First-principles data

When LiAsO2 [P4mm] is calculated with HSE06@PBE, the calculated bandgap is 2.10 eV.
When Sn2CO2 [I-4m2] (pressurized to 6 GPa) is calculated with GW (G₀W₀@PBE), the calculated bandgap is 1.02 eV.
We ran PBEsol on SrCaTi2O6 [P4/mmm] (on the lattice of BaCaTi2O6) and found that its calculated bandgap is 1.78 eV.
We ran GW (G₀W₀@PBEsol) on Sn2NiPtTi2 [R3m] and found that its calculated bandgap is 0.77 eV.
When NaYS2 [R-3m] is calculated with PBE0@PBE, the calculated bandgap is 4.11 eV. Experimentally, NaYS2 (R-3m) has a band gap of 4.01 eV (doped, band edge in photoluminescence excitation).
When Ni4PdCo2Fe [P-4m2] is calculated with r2SCAN+rVV10, the calculated bandgap is 0.00 eV.
We ran GW (G₀W₀@PBE) on Rb2Mg2SbBi [P4mm] (-2% uniaxial strain along [001]) and found that its calculated bandgap is 1.07 eV.
When Ge2SbAuO5 [P3m1] is calculated with HSE06, the calculated bandgap is 0.00 eV.
When 6H-SiC [P63mc] is calculated with HSE03, the calculated bandgap is 2.74 eV. Measurements on it find a band gap of 3.0 eV (6H, indirect).
We ran r2SCAN on ordered Zr0.5Hf0.5Si [Pmmm] (constrained to the ZrTiSi2 lattice) and found that its calculated bandgap is 0.00 eV.
When PbLi2GeS4 [I-4] (constrained to the Li2PbGeSe4 lattice) is calculated with HSE06@PBE, the calculated bandgap is 2.23 eV. In experiments on unstrained PbLi2GeS4 (I-42m), the band gap is 2.41 eV.
When GeSi3O8 [C2] (+4.5% biaxial strain in the (001) plane) is calculated with PBE+D3(BJ), the calculated bandgap is 4.26 eV.
We ran PBE on Sn3HfSe8 [P-4m2] (pressurized to 4 GPa) and found that its calculated bandgap is 0.00 eV.
We ran HSE06@PBE on sodium oxide [Fm-3m] (remark: doubtful: the k-points may have missed a band edge, or a crossing of bands) and found that its calculated bandgap is 3.51 eV.
When In4Te2SeS [P3m1] is calculated with HSE06@PBE, the calculated bandgap is 0.24 eV.
We ran HSE06 on cristobalite-type boron phosphate [I-4] and found that its calculated bandgap is 9.45 eV.
We ran optB88-vdW on ordered WS0.5Se1.5 [P-6m2] and found that its calculated bandgap is 0.53 eV.
When Pt2NiGe2 [Amm2] (+1% uniaxial strain along [100]) is calculated with PBE, the calculated bandgap is 0.00 eV.
We ran HSE06 on HfZrSSe3 [P3m1] (+1.5% biaxial strain in the (0001) plane) and found that its calculated bandgap is 1.08 eV.
When ordered GeS0.5Se0.5 [Pmn2_1] is calculated with HSE06, the calculated bandgap is 1.59 eV. As measured, GeS0.5Se0.5 (alloy, Pnma) has a band gap of 1.38 eV (polarised absorption and photoreflectance).
We ran PBEsol on Hf2LaKO6 [I-42m] (under uniaxial strain of -1.5% in the [001] direction) and found that its calculated bandgap is 4.04 eV.
When YB6 [Pm-3m] is calculated with MS2, the calculated bandgap is 0.00 eV.
When Li5SbO5 [C2/m] is calculated with RPBE, the calculated bandgap is 3.11 eV.
When Al3GaZn2O8 [Cm] (under biaxial strain of -4.5% in the (010) plane, other dimensions fixed) is calculated with mBJ, the calculated bandgap is 4.48 eV.
When V5TaN6 [P-6m2] (constrained to the TaW5N6 lattice) is calculated with vdW-DF-cx, the calculated bandgap is 0.00 eV.
We ran PBE on TiRu3O8 [P2/m] (-3% biaxial strain in the (001) plane, other dimensions held) and found that its calculated bandgap is 0.00 eV.
When SbNbO4 [Pna21] (+1% biaxial strain in the (001) plane) is calculated with HSE06@PBE, the calculated bandgap is 4.10 eV. Measurements on unstrained SbNbO4 (Pna21) find a band gap of 3.1 eV (powder, diffuse reflectance).
We ran PBE+D3(BJ) on MoTiS2Te2 [P-6m2] (under biaxial strain of -1.5% in the (0001) plane) and found that its calculated bandgap is 0.00 eV.
We ran GW (G₀W₀@LDA) on ordered MoS1.5Se0.5 [P3m1] (under biaxial strain of +3% in the (0001) plane) (remark: doubtful) and found that its calculated bandgap is 0.74 eV. As measured, MoS1.5Se0.5 (alloy, P63/mmc) has an optical gap of 1.79 eV (1 layer, photoluminescence).
When InAlSb2 [Pmc21] is calculated with PBEsol, the calculated bandgap is 0.51 eV.
We ran HSE06@PBE on spinel magnesium gallate [Fd-3m] (under biaxial strain of -3% in the (001) plane) and found that its calculated bandgap is 5.06 eV.
When Mg2Zn2SeTe3 [R3m] is calculated with vdW-DF-cx, the calculated bandgap is 1.41 eV.